| Formula | Space group | System | Functional | Remark | Result | expt. |
|---|---|---|---|---|---|---|
| Cs₃RbS₂ | P-4m2, No. 115 | - | SCAN+rVV10 | - | mean electron effective mass 0.36 electron masses | - |
| BaMgIn₃ | I-4m2, No. 119 | external pressure of 1 GPa | r2SCAN | - | calculated band gap 0.00 eV | - |
| Rb₂ZnF₂I₂ | I4/mmm, No. 139 | - | OFR2 | - | volume 26.0 Å³ per atom | - |
| Zr₃PtPdNiCd₃ | P-62m, No. 189 | - | TM | - | density of states within about 0.4 eV of the Fermi level 0.775 states/eV per atom | - |
| LaSH | P-6m2 | at 9 GPa | GW (G0W0 from HSE06) | - | calculated smallest direct gap 3.757 eV | - |
| LaFCl₂ | R3m, No. 160 | - | HSE06+BSE | doubtful | binding energy of the lowest direct exciton 1.419 eV; energy of the lowest bright exciton 4.729 eV; refractive index at 589 nm with excitons 1.879 | - |
| Y₃LuSc₂O₉ | P3m1, No. 156 | - | WC | doubtful: it includes the strain energy of another functional's geometry | formation energy -3.65 eV per atom | - |
| Zn2SeO | P-4m2 | - | LDA | - | volume 15.6 Å³ per atom | - |
| BaCa3S4 | Cmmm | - | PET-OMat-S (machine-learned potential) | - | bulk modulus 52 GPa | - |
| Mg₂Pd₆B | Fm-3m, No. 225 | uniaxial strain ε = +3% along [110] | r2SCAN | - | density 8.767 g/cm³; mean distance to the nearest neighbour 2.241 Å; shortest distance from Mg to its first shell of neighbours 2.840 Å; longest distance from Mg to its first shell of neighbours 2.936 Å; mean transverse strain -0.977 % | - |
| LaClAt₂ | R3m, No. 160 | - | rev-vdW-DF2 | - | calculated smallest direct gap 1.927 eV | - |
| GeO2 | P21/c | - | r2SCAN | without LO-TO splitting | highest zone-center phonon frequency 997 cm⁻¹ | GeO2 (rutile, P42/mnm): highest zone-centre phonon 870 cm⁻¹ (single crystal, nonpolarized backscattering Raman) |